Simulation summary

At the PET-OMAD-S+D3(BJ) (machine-learned potential) level, chalcopyrite silver aluminium diselenide (space group I$\bar{4}$2d, tetragonal) ((100) biaxial strain, ε = -3%) (remark: without LO-TO splitting) shows a highest zone-center phonon frequency of 375 cm⁻¹.
At the PET-OMat-S (machine-learned potential) level, hexagonal Ni$_{2}$In shows a volume of 14.0 Å³ per atom. In experiments on it, the volume is 13.56 Å³/atom (diffraction).
At the DFT (PBEsol) level, Fe$_{3}$Co$_{3}$Pb$_{2}$C$_{2}$ (space group Pmmm, orthorhombic) ((100) biaxial strain, ε = +0.5%) shows a volume of 11.6 Å³ per atom.
According to DFT (PBE), HInO$_{2}$ (space group Pmn2$_{1}$, orthorhombic) (remark: doubtful) has a hole mass (harmonic mean over directions) of 1.818 m_e.
At the DFT (PBEsol) level, Ti8C5 (space group R-3m) (-1% biaxial strain in the (11-20) plane) shows a lattice constant a of 6.037 Å, a lattice constant c of 14.58 Å, a density of 4.759 g/cm³, a mean distance to the nearest neighbour of 2.086 Å, a shortest distance from C to its first shell of neighbours of 2.075 Å and a longest distance from C to its first shell of neighbours of 2.144 Å. In experiments on unstrained Ti8C5 (trigonal ordered, R-3m), a = 6.115, c = 14.9 Å.
According to GW (G0W0 from PBE), Cs2NaSbCl6 double perovskite has a theoretical smallest direct gap of 5.077 eV.
According to PBE+D3(BJ), AuBi$_{3}$ (space group P4/mmm, tetragonal) (P = 3 GPa) has a theoretical band gap of 0.00 eV.
At the MACE-MPA-0 (machine-learned potential) level, wurtzite aluminum monophosphide (space group P6$_{3}$mc, hexagonal) shows a bulk modulus of 92 GPa. Measurements on AlP (F-43m) find a bulk modulus of 95 GPa.